First-principles data

| formula | symmetry | system | method | remark | result | experimental value |
|---|---|---|---|---|---|---|
| tetragonal CeNi2Si2 | I4/mmm | - | SevenNet-0 (machine-learned potential) | - | volume 15.5 Å³/atom | volume 15.60 Å³/atom (diffraction) |
| Pb2MgSe3 | Immm | +3% biaxial strain in the (001) plane | HSE06 | - | calculated minimum direct band gap 1.585 eV; direction-averaged hole mass mh (harmonic mean) 0.218 m_0; strain-induced change in total energy 14.17 meV per atom; avg. in-plane stress (+ = tension) 2.772 GPa | - |
| rhombohedral Ta4C3P | R-3m | - | r²SCAN+SOC | - | volume 12.3 Å³/atom | - |
| MgZrPd2 | P4/mmm | - | MACE-MPA-0 (machine-learned potential) | - | volume 17.7 Å³/atom | - |
| trigonal Cu2AuTe6 | P-31m | in the unit cell of Pd2AuTe6 | HISS+SOC | - | D(E) averaged from about 0.2 eV below to about 0.2 eV above EF 0.430 states/eV per atom | - |
| tetragonal YLuIn2Al4 | P4/mmm | - | OFR2 | - | volume 20.0 Å³/atom | - |
| PtCuAl2 | Cmme | - | N12 | - | D(E) averaged from about 0.2 eV below to about 0.2 eV above EF 0.213 states/eV per atom | - |
| MoOs3 | Pmmn | - | PBEsol | - | wavenumber of the lowest-lying optical phonon at the Brillouin zone centre (negative if imaginary) 114.7 cm-1 | - |
| triclinic WMoRuCo5 | P1 | - | HSE06 | doubtful: it includes the strain energy of another functional's geometry | relative energy E_rel (reference: Amm2 ordering) -0.834 meV per atom | - |
| corundum-type In2S3 | - | ε_[0001] = +0.75%, uniaxial | LDA | doubtful: the gap is so narrow that the bands may be inverted | direction-averaged hole mass mh (harmonic mean) 0.654 m_0 | - |
| CoGeSi | P63/mmc | - | MACE-MPA-0 (machine-learned potential) | - | volume 14.6 Å³/atom | - |
| hexagonal Hf6PtAl2 | P-62m | - | r2SCAN | - | unit-cell edge length a 7.902 angstrom; c-axis lattice parameter 3.335 angstrom; density ρ 12.15 g/cc; nearest-neighbor distance averaged over all atoms 2.825 angstrom; shortest Al–X distance (X in the first shell) 2.932 angstrom; longest Al–X distance (X = first-shell neighbor) 2.936 angstrom | a = 7.905, c = 3.344 Å (polycrystal, X-ray powder diffraction) |
| Co8Ag | I4/mmm | - | PET-OMat-S (machine-learned potential) | without LO-TO splitting | ω_max(Γ) 306 cm-1 | - |
| orthorhombic ZnGeP2 | Aem2 | - | r2SCAN | - | volume 20.0 Å³/atom | ZnGeP2 (I-42d): volume 20.05 Å³/atom (diffraction) |
| hexagonal AgAlO2 | P63/mmc | under biaxial strain of -1.2% in the (11-20) plane | HSE06 | - | volume 10.8 Å³/atom | unstrained AgAlO2 (P63/mmc): volume 11.09 Å³/atom (diffraction) |
| beta-InSe | - | pressurized to 2 GPa | LDA | without LO-TO splitting | ω_max(Γ) 240 cm-1 | InSe (P63/mmc) at ambient pressure: highest zone-centre phonon 227 cm⁻¹ (micro-Raman at room temperature) |